First-principles data

Compound	Space group	Case	measured	Theory	Remark	Result
Rh₃Te₂	Cmcm	(100) facet	-	r2SCAN+rVV10	-	surface energy σ 1.09 J/m2
PbPr₂Se₄	I-42d	-	-	r2SCAN+rVV10	4f moments left out	net spin moment 0.00 μB/atom
Ca₂CoO₆Te	P2₁/c	-	-	r2SCAN+U	without scattering by spins	lattice thermal conductivity along the a axis at 300 K from the Boltzmann transport equation with r2SCAN+U 4.95 W/(m·K); lattice thermal conductivity along the b axis at 300 K (BTE, r2SCAN+U) 4.81 W/(m·K); phonon thermal conductivity in the c direction at 300 K from the BTE with r2SCAN+U force constants 5.13 W/(m·K); r2SCAN+U Boltzmann-transport lattice thermal conductivity κl along the highest-κ direction at 300 K 5.64 W/(m·K); orientation-averaged κph at 300 K with all elements monoisotopic (Boltzmann transport, r2SCAN with a Hubbard U correction) 5.13 W/(m·K)
TlDy3Te2	Immm	-	-	r2SCAN	-	bulk modulus B 61 GPa
O₄PtSe	P4₂/m	-	-	r2SCAN	-	V/N 14.8 Å3/atom
Hg2ZnS3	Cc	-	-	r2SCAN+rVV10	-	bulk modulus B 68 GPa
1T-HfS₂	P-3m1	-	band gap 1.96 eV	HSE06	-	calculated band gap 1.94 eV
MgO₄Zn₃	Pm-3m	-	MgO4Zn3 (alloy, P63mc): band gap 3.83 eV (film, optical absorption)	DD-r2SCANH with spin-orbit coupling	-	calculated band gap 4.11 eV
O₁₃Sc₂Zr₅	R3	-	-	r2SCAN	-	static dielectric constant κ 38.9
Y2ScTe4	C2/m	-	-	PBEsol	-	enthalpy of formation -1.37 eV per atom
Mg4MnTe5	I-4	-	-	r2SCAN+rVV10	-	frequency of the lowest Γ-point optical mode 59 cm^-1
VCo2Ni	R-3m	-	-	r2SCAN	-	net spin moment 0.28 μB/atom
YSb3S6	P21/m	(10-1) surface	-	r2SCAN+rVV10	-	valence band maximum below the vacuum level 5.68 eV
Ba2MnReO6	Fm-3m	-	-	r2SCAN	-	enthalpy of formation -2.51 eV per atom
N₅Sc₄Ti	I4/mmm	-	-	isotropic Eliashberg theory in PBEsol	-	superconducting Tc within the isotropic approximation to Eliashberg theory 0.2 K
CGa₃Ti₃	Fd-3m	(211) facet	-	r2SCAN	-	surface energy σ 1.65 J/m2
perovskite BiO₃Rh	-	-	-	r2SCAN, averaged at 300 K, over all directions	-	average hole effective mass 1.78 mₑ
Sr7In3N2	Cmmm	-	-	r2SCAN, from the optical spectrum	-	ħω_p (Drude) 1.97 eV
GeOPr	R-3m	(10-14) facet	-	r2SCAN+rVV10	-	workfunction 3.51 eV
Ba₃O₆W	Fm-3m	-	-	DD-r2SCANH with spin-orbit coupling	-	calculated band gap 5.02 eV
Cu2CdGeTe4	I-42m	-	-	r2SCAN+rVV10	-	net spin moment 0.00 μB/atom
Cu₂La₂Sn	P4/mbm	-	-	r2SCAN	-	theoretical density 7.30 g cm⁻³; ΔE vs. competing phases 69 meV/atom; crystal binding energy relative to isolated atoms 4.24 eV per atom; DOS at EF 0.55 per eV per atom
CaAu2O4	I41/a	-	-	r2SCAN+U	-	shear modulus 53 GPa; E-modulus 138 GPa
MgTi₃	P6₃/mmc	-	-	r2SCAN	-	enthalpy of formation 0.15 eV per atom
BiSb₃Se₆	P2₁/m	temperature: 300	-	Boltzmann equation in PBEsol	-	PBEsol-BTE ⟨κ_lat⟩ at 300 K 0.58 W/(m·K); phonon thermal conductivity κph in the direction where it is lowest, from the Boltzmann equation with the PBEsol functional at 300 K 0.26 W/(m·K); lattice thermal conductivity anisotropy κ_max/κ_min at 300 K (PBEsol, BTE) 3.58; mean frequency-normalised phonon broadening at 300 K from Boltzmann transport with the PBEsol functional 5.32 %; coherence fraction κC/κL at 300 K (PBEsol, BTE) 37.85 %
YRu2Ge2	I4/mmm	-	-	r2SCAN	-	enthalpy of formation -0.70 eV per atom
AgCl₄Sb	P2/c	-	-	r2SCAN+rVV10	-	enthalpy of formation -0.91 eV per atom
GaO₆Sc₃	R-3	-	-	Boltzmann equation in r2SCAN	-	off-diagonal fraction κOD/κL at 300 K (BTE, r2SCAN) 6.36 %; κph anisotropy ratio (max/min, 300 K, r2SCAN-BTE) 1.09; r2SCAN BTE phonon thermal conductivity κph in the direction of poorest heat conduction at 300 K 12.03 W/(m·K); mean relative phonon linewidth at 300 K (BTE, r2SCAN) 1.53 %; κl,avg at T = 300 K (r²SCAN) 12.73 W/(m·K)
corundum-type In₂O₃	-	-	-	r2SCAN's bands fitted to HSE06's (with spin-orbit coupling)	-	input bandgap (HSE06+SOC) 2.78 eV
N₂TiW	P4/mmm	-	-	r2SCAN	-	photon-energy span of the hyperbolic band 0.00 eV; CIELAB chroma 7; lightness index L* 95.1; a* -1; b* value 6; minimum principal-axis plasma energy ħω_p,min 8.32 eV
Ag2In2TeSe3	C2	-	-	r2SCAN+rVV10	-	shear modulus 13 GPa; E-modulus 35 GPa
Ag₆In₂Zn	Cmcm	(110) facet	-	r2SCAN	-	surface energy σ 0.74 J/m2